{"compound": "Ru2O3", "space_group": "No. 71", "method": "HSE06", "volume per atom [Å³ per atom]": 11}
{"compound": "half-Heusler CoTiSb", "space_group": "No. 216", "system": "biaxial ε∥ = +0.8%, (001) plane", "method": "LDA", "volume per atom [Å³ per atom]": 16}
{"compound": "Li2O", "space_group": "No. 62", "system": "biaxial ε∥ = +1.2%, (001) plane", "experimental value": "unstrained Li2O (Fm-3m): volume = 8.26 Å³/atom (diffraction)", "method": "r²SCAN+D3(BJ)-ATM", "volume per atom [Å³ per atom]": 8}
{"compound": "Ru2LaSiAs", "space_group": "No. 107", "system": "biaxial ε∥ = -1%, (001) plane", "method": "HSE06", "volume per atom [Å³ per atom]": 18}
{"compound": "Cd3MgSe4", "space_group": "No. 25", "method": "r²SCAN+SOC", "volume per atom [Å³ per atom]": 28}
{"compound": "InPd5", "space_group": "No. 65", "method": "HSE06", "volume per atom [Å³ per atom]": 16}
{"compound": "chalcostibite CuSbS2", "space_group": "No. 62", "system": "biaxial ε∥ = -2.4%, (100) plane", "experimental value": "unstrained CuSbS2 (Pnma): volume = 20.70 Å³/atom (diffraction)", "method": "r2SCAN", "volume per atom [Å³ per atom]": 20}
{"compound": "Cu3Zn", "space_group": "No. 225", "method": "r2SCAN", "volume per atom [Å³ per atom]": 12}
{"compound": "Al3ZnZr2", "space_group": "No. 194", "method": "PBEsol", "volume per atom [Å³ per atom]": 17}
{"compound": "TaIrCu4", "space_group": "F-43m", "method": "HSE06", "volume per atom [Å³ per atom]": 13}
{"compound": "Cd2Mg2STe3", "space_group": "P3m1", "method": "HSE06", "volume per atom [Å³ per atom]": 32}
{"compound": "Al5PSb4", "space_group": "Imm2", "method": "r2SCAN", "volume per atom [Å³ per atom]": 27}
{"compound": "Pt2Ru4MoTa", "space_group": "No. 139", "method": "optPBE-vdW", "volume per atom [Å³ per atom]": 15}
{"compound": "Cu2GaAlTe2Se2", "space_group": "C2", "method": "HSE06", "volume per atom [Å³ per atom]": 25}
{"compound": "MnLa3Sb", "space_group": "No. 99", "method": "MACE-MPA-0 (machine-learned potential)", "volume per atom [Å³ per atom]": 29}
{"compound": "Lu2C3N6", "space_group": "No. 167", "system": "uniaxial strain ∥ [1-100]: -0.8%", "experimental value": "unstrained Lu2C3N6 (R-3c): volume = 15.13 Å³/atom (293 K, diffraction)", "method": "PBEsol", "volume per atom [Å³ per atom]": 15}